Calculated properties

monoclinic KCrV2O7 (space group P2/c, monoclinic) / PBE+U / maximum spin magnetic moment on a single atom 2.920 μB
orthorhombic Sr2VAlO5 (space group Ima2, orthorhombic) / PBE+U / maximum spin magnetic moment on a single atom 1.850 μB
monoclinic SrV2F8 (space group C2/m, monoclinic) / r2SCAN meta-GGA / maximum spin magnetic moment on a single atom 1.890 μB
calcite-type iron borate / LAK / maximum spin magnetic moment on a single atom 4.164 μB; vs observed: ordered moment 4.7 μB (for Fe, at 77 K)
orthorhombic ferric arsenate (space group Cmcm, orthorhombic) / DFT (PBE) / maximum spin magnetic moment on a single atom 3.962 μB; vs observed: FeAsO4 (P21/c): ordered moment 4.01 μB (for Fe, 4.2 K, time-of-flight neutron powder diffraction)
tetragonal NaMnVF6 (space group P4_2nm, tetragonal), +0.5% biaxial strain parallel to (001) / HSEsol / maximum spin magnetic moment on a single atom 4.636 μB
cubic Cs2MoNaF6 (space group Fm-3m, cubic), +1.2% biaxial strain parallel to (111) / HSE06@PBE / maximum spin magnetic moment on a single atom 2.462 μB
tetragonal manganese(II) oxide (space group I-4m2, tetragonal), +0.75% biaxial strain parallel to (001) / PBE+U / maximum spin magnetic moment on a single atom 4.428 μB; vs observed: unstrained MnO (Fm-3m): ordered moment 5 μB (for Mn, neutron diffraction)